1. Sr₂LaSbO₆ (P2₁/c): HSE06 hybrid DFT calculated band gap 5.52 eV
2. Li₃LuSb₂ (P3̄m1): HSE06 hybrid DFT calculated band gap 0.19 eV
3. C49-TiSi₂: r2SCAN meta-GGA calculated band gap 0.00 eV; vs lab value: band gap = 0 eV (C49, metallic, no gap)
4. NaBa2ReO6 (Fm-3m): DD-r²SCANH with spin-orbit coupling calculated band gap 4.19 eV
5. BPO₄ (C222₁): HSE06 hybrid DFT calculated band gap 9.00 eV
6. Li₇N₂F (Cmcm): HSE06 hybrid DFT calculated band gap 2.34 eV
7. Tl₂CdSnSe₄ (I4̄2m): HSE06 hybrid DFT calculated band gap 1.11 eV; vs lab value: band gap = 1.39 eV (optical)
8. K₂LiOsO₆ (Imm2): r2SCAN meta-GGA calculated band gap 1.15 eV
9. Rh₁₂Te₅ (I4/m): r2SCAN meta-GGA calculated band gap 0.00 eV
10. PuNi₂Si₂ (I4/mmm): r2SCAN meta-GGA calculated band gap 0.00 eV
11. P2O2F4 (P-1): HSE06 hybrid DFT calculated band gap 6.83 eV
12. NaLu₃ZnO₆ (R3̄c): r²SCANh calculated band gap 5.10 eV
13. Sc₂CoSn₆ (Cmmm): r2SCAN meta-GGA calculated band gap 0.00 eV
14. ReIrGa4 (F222): r2SCAN meta-GGA calculated band gap 1.10 eV
15. K3BF6 (Fm-3m): r²SCAN0 calculated band gap 10.18 eV
16. CsCuCd₂Se₃ (P4₂/mmc): HSE06 hybrid DFT calculated band gap 0.82 eV
17. Rb₅AuSn₄ (I4̄): HSE06 hybrid DFT calculated band gap 1.04 eV
18. matlockite-type CaIF (P4/nmm): vdW-DF-cx calculated band gap 4.12 eV
19. K₂CdSiTe₄ (I4̄2m): r²SCAN+rVV10 calculated band gap 1.32 eV
20. TlHg₂SbTe₄ (R3̄m): HSE06 hybrid DFT calculated band gap 0.66 eV
21. Pb₃(AsO₄)₂ (C2): HSE06 hybrid DFT calculated band gap 4.76 eV
22. Be₂PtS₃ (P4₂/mmc): DD-r²SCANH with spin-orbit coupling calculated band gap 2.61 eV
23. Cs₂KOsO₆ (P4̄2₁m): r2SCAN meta-GGA calculated band gap 1.35 eV
24. B2O3 (C2/c): r²SCAN+rVV10 calculated band gap 6.20 eV; vs lab value: B2O3 (amorphous): optical gap = 7.2 eV